Simulation summary

MgTlF3 (Pm-3m) (at 4 GPa) was studied in PBEsol, where its volume per atom equals 12.9 A^3/atom. Within r²SCAN+D3(BJ)-ATM, rhombohedral CsIF$_{6}$ (R$\bar{3}$) is found to have a volume per atom of 18.5 A^3/atom. Within r²SCAN, MgZrIrIn (F-43m) (+1.5% uniaxial strain along [110]) is found to have a volume per atom of 18.0 A^3/atom. Within PET-OMat-S (machine-learned potential), NbRu2Mn (Fm-3m) is found to have a volume per atom of 15.0 A^3/atom. Within PBEsol, monoclinic Mg$_{2}$BeHg$_{3}$Se$_{3}$Te$_{3}$ (Cm) is found to have a volume per atom of 28.4 A^3/atom. Within AM05, monoclinic KSeAsS (Cc) is found to have a volume per atom of 33.3 A^3/atom. orthorhombic MoIrAl (Imma) was studied in HISS, where its volume per atom equals 14.3 A^3/atom. rhombohedral NiCN$_{2}$ (R$\bar{3}$m) (biaxially strained by -1.5% in the (0001) plane) was studied in HSE06, where its volume per atom equals 9.8 A^3/atom. Experiment gives unstrained NiCN2 (P63/mmc) a volume of 9.98 Å³/atom (293 K, diffraction). Within HSE06, MgCd3Te4 (P-43m) is found to have a volume per atom of 34.9 A^3/atom. tetragonal Nb$_{2}$OsNiSn$_{2}$ (I$\bar{4}$2d) was studied in PET-OMat-S (machine-learned potential), where its volume per atom equals 19.4 A^3/atom. trigonal HfTi$_{2}$C$_{3}$ (P$\bar{3}$m1) was studied in HSE06, where its volume per atom equals 12.9 A^3/atom. Within WC, VFe2Al (Fm-3m) is found to have a volume per atom of 11.4 A^3/atom. trigonal CdZrSeO$_{6}$ (P312) was studied in LDA, where its volume per atom equals 12.1 A^3/atom. Within WC, cubic Ca$_{3}$MgN (Pm$\bar{3}$m) is found to have a volume per atom of 24.4 A^3/atom. Within PBEsol, NiSb2 (Pnnm) is found to have a volume per atom of 20.6 A^3/atom. In the lab, it shows a volume of 20.95 Å³/atom (diffraction). Within r²SCAN, tetragonal BaN$_{2}$ (I4/mmm) is found to have a volume per atom of 18.4 A^3/atom. Experiment gives BaN2 (C2/c) a volume of 18.39 Å³/atom (295 K, diffraction).